MoP [P-6m2, hexagonal] / DFT-r2SCAN / basal-plane ρ_e-ph at 300 K: 12.52 μΩ·cm / ρ_ph(300 K) along c: 9.100 μΩ·cm / total EPC strength λ: 0.278 / mean free path of electrons at 300 K: 10.64 nm
LuAuGe [P63mc, hexagonal], biaxially strained by +4.5% in the (0001) plane, cell otherwise fixed / DFT-PBEsol (remark: doubtful) / basal-plane ρ_e-ph at 300 K: 52.29 μΩ·cm / ρ_ph(300 K) along c: 124.6 μΩ·cm / total EPC strength λ: 0.155 / mean free path of electrons at 300 K: 13.58 nm [measured: unstrained LuAuGe (P63mc): resistivity 90 μΩ cm (polycrystal, 300 K)]
TiTaC2 [P4/mmm, tetragonal], same cell size and shape as ZrTaC2 / DFT-PBEsol / basal-plane ρ_e-ph at 300 K: 26.82 μΩ·cm / ρ_ph(300 K) along c: 23.94 μΩ·cm / total EPC strength λ: 0.670 / mean free path of electrons at 300 K: 4.017 nm
Ag, biaxially strained by -3% in the (001) plane, cell otherwise fixed / DFT-r2SCAN / basal-plane ρ_e-ph at 300 K: 1.387 μΩ·cm / ρ_ph(300 K) along c: 1.393 μΩ·cm / total EPC strength λ: 0.112 / mean free path of electrons at 300 K: 61.27 nm [measured: unstrained Ag (Fm-3m): resistivity 1.63 μΩ cm (bulk), resistivity 1.59 μΩ cm (bulk), electron–phonon coupling constant 0.1 (point-contact (transport-like) lambda, free-electron model, point-contact spectroscopy)]
TaWN [P3m1] / DFT-PBEsol / basal-plane ρ_e-ph at 300 K: 40.86 μΩ·cm / ρ_ph(300 K) along c: 27.92 μΩ·cm / total EPC strength λ: 1.647 / mean free path of electrons at 300 K: 1.984 nm
L10 NiCu / DFT-PBEsol / basal-plane ρ_e-ph at 300 K: 3.968 μΩ·cm / ρ_ph(300 K) along c: 4.276 μΩ·cm / total EPC strength λ: 0.124 / mean free path of electrons at 300 K: 18.97 nm
bcc Li, -1.6% biaxial strain parallel to (001) / DFT-r2SCAN / basal-plane ρ_e-ph at 300 K: 10.14 μΩ·cm / ρ_ph(300 K) along c: 9.488 μΩ·cm / total EPC strength λ: 0.437 / mean free path of electrons at 300 K: 12.72 nm [measured: unstrained Li (Im-3m): resistivity 9.32 μΩ cm (295 K, ideal, residual resistivity subtracted); unstrained Li (bcc, Im-3m): resistivity 8.55 μΩ cm (273 K); unstrained Li (phase not stated): electron–phonon coupling constant 0.41 (empirical, from tunnelling, Tc and specific heat)]
TaNbCo6 [P-6m2, hexagonal] / DFT-PBEsol / basal-plane ρ_e-ph at 300 K: 13.17 μΩ·cm / ρ_ph(300 K) along c: 9.820 μΩ·cm / total EPC strength λ: 0.201 / mean free path of electrons at 300 K: 8.959 nm
rutile OsO2 / DFT-PBEsol / basal-plane ρ_e-ph at 300 K: 29.28 μΩ·cm / ρ_ph(300 K) along c: 33.85 μΩ·cm / total EPC strength λ: 0.529 / mean free path of electrons at 300 K: 6.621 nm [measured: resistivity 60 μΩ cm (single crystal, 300 K, approximate value), resistivity 30.7 μΩ cm (295 K)]
HfTiN2 [P4/nmm], 2 + 2 superlattice / DFT-PBEsol / basal-plane ρ_e-ph at 300 K: 23.35 μΩ·cm / ρ_ph(300 K) along c: 26.32 μΩ·cm / total EPC strength λ: 1.002 / mean free path of electrons at 300 K: 3.413 nm
AlB2-type YB2 / DFT-PBEsol / basal-plane ρ_e-ph at 300 K: 12.19 μΩ·cm / ρ_ph(300 K) along c: 14.83 μΩ·cm / total EPC strength λ: 0.382 / mean free path of electrons at 300 K: 10.03 nm [measured: resistivity 39 μΩ cm (single crystal, in the basal plane, 293 K), resistivity 39 μΩ cm (298 K)]
alpha-Ta, biaxially strained by +1.5% in the (001) plane, cell otherwise fixed / DFT-r2SCAN / basal-plane ρ_e-ph at 300 K: 16.63 μΩ·cm / ρ_ph(300 K) along c: 16.16 μΩ·cm / total EPC strength λ: 1.088 / mean free path of electrons at 300 K: 3.034 nm [measured: unstrained Ta (Im-3m): resistivity 13.4 μΩ cm (293 K), resistivity 12.45 μΩ cm (293 K), electron–phonon coupling constant 0.68 (tunnelling)]